{"compound": "K2MoO4", "space_group": "Pnma", "experiment": "K2MoO4 (C2/m): volume = 18.21 Å³/atom (diffraction)", "method": "DFT (r2SCAN)", "volume [Å³/atom]": 18.8}
{"compound": "H–Si–Si–NH2 dimers at +0.5% strain", "method": "DFT-PBE", "strain and crowding energy [eV per dimer]": 0.06, "ionisation energy [eV]": 4.06}
{"compound": "CeZr3Sb", "space_group": "P4/nmm", "method": "r2SCAN+rVV10", "volume [Å³/atom]": 26.0}
{"compound": "Si–28% Ge alloy with gallium doping of 10^19.91 cm⁻³, grown at 760 °C under a hydrogen partial pressure of 10^−1 bar and post-annealed at 300 °C", "method": "HSE (25% exact exchange in Si, 33% in Ge) defect energies with mass action", "log10 of the holes per cm³": 19.91, "log10 of the solubility per cm³": 19.67, "supersaturation [eV]": 0.104}
{"compound": "GaSb doped to 10^20.68 cm⁻³ with beryllium and grown at 700 °C with the anion chemical potential a fraction 0.92 of the way from the anion-poor to the anion-rich limit", "method": "HSE (33% exact exchange) defect energies in mass action", "remark": "in holes, at the solubility limit", "log10 of the doping limit per cm³": 20.20}
{"compound": "MoSe2: monolayer MoSe2 with 1 C, 1 O and 1 H added, and 1 Se removed, structure f59281", "method": "Our DFT code (PBEsol)", "energy from the start [eV]": 1.05}
{"compound": "Zn2PdHf2", "space_group": "I4/mmm", "method": "DFT-PBEsol", "net moment [μB/atom]": 0.00}
{"compound": "Pt3Cs2Ge4", "space_group": "Ibam", "method": "r2SCAN+rVV10", "volume [Å³/atom]": 26.6}
{"compound": "Ni2ErGe2 (103)", "space_group": "I4/mmm", "method": "PET-MAD, on structures that it relaxed and DFT didn't", "remark": "on (103), nearest to Ni", "barrier to splitting gaseous H2 by a learned potential, which relaxed the structures [eV]": 0.06, "barrier to splitting adsorbed H2 by a learned potential, which relaxed the structures [eV]": 0.42, "transition-state energy for splitting H2 by a learned potential, which relaxed the structures [eV]": 0.06, "energy of H2's fragments side by side by a learned potential, which relaxed the structures [eV]": -0.05}
{"compound": "ScK3As2", "space_group": "Ibam", "method": "r2SCAN+rVV10", "density [g/cm³]": 2.60, "cohesive energy [eV/atom]": 3.06}
{"compound": "GaZnLa", "space_group": "Pnma", "method": "DFT (r2SCAN)", "volume [Å³/atom]": 22.6}
{"compound": "Ir3VHf2", "space_group": "R-3m", "method": "DFT (r2SCAN)", "volume [Å³/atom]": 16.3}
{"compound": "AlScTeO6", "space_group": "P312", "system": "ion: Cr3+, site: Sc", "method": "NEVPT2", "energy of Cr³⁺'s ⁴T2 band [eV]": 1.64, "energy of Cr³⁺'s ⁴T1(F) band [eV]": 2.57}
{"compound": "Li4NaRbSb2 (01-18)", "space_group": "R-3m", "method": "r2SCAN+rVV10", "ionisation energy by the slab's functional [eV]": 3.06, "electron affinity by the slab's functional [eV]": 2.01}
{"compound": "CuBaN (11-1)", "space_group": "C2/c", "method": "r2SCAN+rVV10", "surface energy [J/m2]": 0.99}
{"compound": "BaAgSeF", "space_group": "Cmme", "method": "DFT (r2SCAN)", "net moment [μB/atom]": 0.00}
{"compound": "SnZn2F6", "space_group": "P-31m", "method": "DFT (r2SCAN)", "net moment [μB/atom]": 0.00}
{"compound": "CuRuCsAs2", "space_group": "I-4m2", "method": "r2SCAN+rVV10", "density [g/cm³]": 6.32, "cohesive energy [eV/atom]": 3.90, "states at Fermi level [per eV per atom]": 0.479}
{"compound": "cubic Laves phase uranium dialuminide", "method": "the Hubbard-I limit (on PBEsol, with multiplets scaled as the lanthanides' are)", "f ion's valence in the Hubbard-I limit": 4, "energy to bring an electron from the filled bands into the f shell, in the Hubbard-I limit [eV]": 0.5}
{"compound": "hP16-tungsten triboride", "method": "DFT (r2SCAN)", "density [g/cm³]": 9.81, "energy above competing phases [meV/atom]": 11, "cohesive energy [eV/atom]": 6.94, "states at Fermi level [per eV per atom]": 0.06}
{"compound": "W2O5Cl2", "space_group": "Fmm2", "method": "r2SCAN+D4", "energy of formation [eV/atom]": -2.04}
{"compound": "IrNi4Nb", "space_group": "F-43m", "method": "DFT-PBE", "largest atomic moment [μB]": 0.23, "magnetisation [T]": 0.15, "size of the spin polarisation at Fermi level [%]": 15, "lead of parallel spins over the best other order [meV per magnetic atom]": 1}
{"compound": "GaNaSiTe4", "space_group": "I-4", "method": "r2SCAN+rVV10", "density [g/cm³]": 4.55, "cohesive energy [eV/atom]": 3.14}
{"compound": "ThRhSn", "space_group": "P-62m", "system": "(11-21) surface", "method": "PET-MAD, on structures that it relaxed and DFT didn't", "remark": "on the RhSn side of (11−21), nearest to Rh and Sn", "energy of N2's fragments side by side by a learned potential, which relaxed the structures [eV]": -1.11}
{"compound": "Cs3TeI (101)", "space_group": "P2_1/m", "method": "r2SCAN+rVV10", "surface energy [J/m2]": 0.18}
{"compound": "Pb2Zr2B", "space_group": "P-3m1", "method": "DFT (r2SCAN)", "net moment [μB/atom]": 0.00}
{"compound": "1.5-µm-thick GeSi layer doped at 1 × 10¹⁵ cm⁻³", "method": "VASP (PBE)", "remark": "an upper limit", "log10 of the tunnelling current at breakdown [A/cm²]": -20}
{"compound": "ScCuSe2", "space_group": "C2/m", "system": "neutral Se vacancy defect (VSe)", "method": "DFT (r2SCAN)", "change of the net moment by a vacancy [μB]": 0.00}
{"compound": "Rh7Ac3Li2 (20-1)", "space_group": "Cm", "method": "DFT (r2SCAN)", "surface energy [J/m2]": 1.20}
{"compound": "Cu2PbSiS4", "space_group": "P3_121", "method": "r2SCAN+rVV10", "net moment [μB/atom]": 0.00}
{"compound": "0.65-µm-thick Al2Ga2As3Sb layer doped at 1 × 10¹⁵ cm⁻³", "method": "VASP (mBJ)", "breakdown voltage [V]": 25.6, "log10 of the tunnelling current at breakdown [A/cm²]": -18.4, "electrons' ionisation threshold [eV]": 2.75, "electrons' drift velocity at breakdown [10⁷ cm/s]": 0.476}
{"compound": "In4NiPa2Te2", "space_group": "I4/mmm", "method": "DFT (r2SCAN)", "density [g/cm³]": 8.93, "energy above competing phases [meV/atom]": 47, "cohesive energy [eV/atom]": 3.99, "states at Fermi level [per eV per atom]": 0.60}